Simulation summary

Formula, Space group, Case, Functional, Remark, Result, experiment
AgInOSe, Pmm2, at 2 GPa, PBE+D3(BJ), doubtful, avg. Fermi velocity vF 6.526 10⁵ m/s, -
Ti2LaKO6, Amm2, +2% equibiaxial strain in (001), vdW-DF-C09, -, computed bandgap 1.79 eV, -
3R-NiAgO2, -, -, WC, -, net magnetization 0.21 μB/atom, -
In2O3, C2/m, -, MACE-MPA-0 (machine-learned potential), -, mean atomic volume 13.7 Å^3/atom, In2O3 (R-3c): volume = 12.61 Å³/atom (diffraction)
MoWSeTe3, P3m1, pressure: 2 GPa, GW (G0W0@PBE), doubtful, computed bandgap 0.85 eV, -
GeTaCSn, Pmm2, -, rSCAN, -, computed bandgap 0.00 eV, -
Ga2InBSb4, P3m1, -, DFT (PBE), -, bulk modulus B0 47 GPa, -
ordered Sn0.2Si0.8C, P3m1, -3.6% equibiaxial strain in (0001), PET-OMat-S (machine-learned potential), without LO-TO splitting, highest optical phonon frequency at Γ 943 cm-1, -
FeB-type TiSi, Pnma, +2.4% shear strain between [010] and [100], DFT (PBE), -, mean nearest-neighbour (NN) spacing 2.476 Å; distance from titanium to the closest atom in its first coordination shell 2.553 Å; longest center-to-vertex distance in the Ti coordination polyhedron 2.769 Å, -
Nb2Ta, Fmmm, -2.4% equibiaxial strain in (001), LAK, -, density of states N(E) averaged over approximately EF ± 0.2 eV 1.325 states/eV per atom; avg. Fermi velocity vF 4.897 10⁵ m/s, -
TaN, P-62m, -, vdW-DF-cx, -, computed bandgap 0.00 eV, "band gap = 0 eV (ε, hexagonal, a metal, no gap)"
Bi2SnPb, P3m1, -, MS2, doubtful, avg. Fermi velocity vF 5.946 10⁵ m/s, -
MnZrSr2O6, P4/mmm, -, DFT (PBEsol), not the ground state; doubtful: it includes the strain energy of another functional's geometry, enthalpy of formation -2.95 eV per atom, -
PdSb2, C2/c, -, r2SCAN meta-GGA, doubtful: the gap is so narrow that the bands may be crossed or inverted, computed bandgap 0.11 eV, "PdSb2 (Pa-3): band gap = 0 eV (a metal, no gap)"
TiCo, Pm-3m, -, revTPSS, -, net magnetization 0.45 μB/atom, -
LuKS2, R-3m, pressure: 2 GPa, r2SCAN meta-GGA, -, me* 0.50 m_e, -
Bi2CuSn, Pm, -, PET-MAD-S 1.6 (machine-learned potential), -, enthalpy of formation 0.19 eV per atom, -
ordered W0.75Mo0.25Se2, P-6m2, -2% equibiaxial strain in (0001), PBE+D3(BJ), -, cell parameter a 3.214 Å; lattice parameter c 25.75 Å; ρ 9.217 g/cm³; mean nearest-neighbour (NN) spacing 2.523 Å; distance from molybdenum to the closest atom in its first coordination shell 2.516 Å; longest center-to-vertex distance in the Mo coordination polyhedron 2.516 Å, -
SnGe, Pmma, +2.25% shear strain between [100] and [010], r2SCAN meta-GGA, doubtful, density of states N(E) averaged over approximately EF ± 0.2 eV 0.061 states/eV per atom, -
ordered GaSe0.75S0.25, P3m1, -, PBE+D3(BJ), -, computed bandgap 0.90 eV, -
La2AsN, P4/mmm, -, BLYP, -, mean atomic volume 25.9 Å^3/atom, -
ScFeBi2O6, P4/mmm, -, PBEsol+U, -, net magnetization 0.25 μB/atom, -
Co6TaTi, P4/mmm, "[110], [001] shear strain component = +3.38%", PET-OMat-S (machine-learned potential), -, E_strain 6.620 meV atom⁻¹; shear stress 5.283 GPa, -
cubic perovskite CoLaO3, -, pressure: 7.5 GPa, DFT (PBEsol), doubtful, maximum site-projected spin moment 1.322 Bohr magnetons, -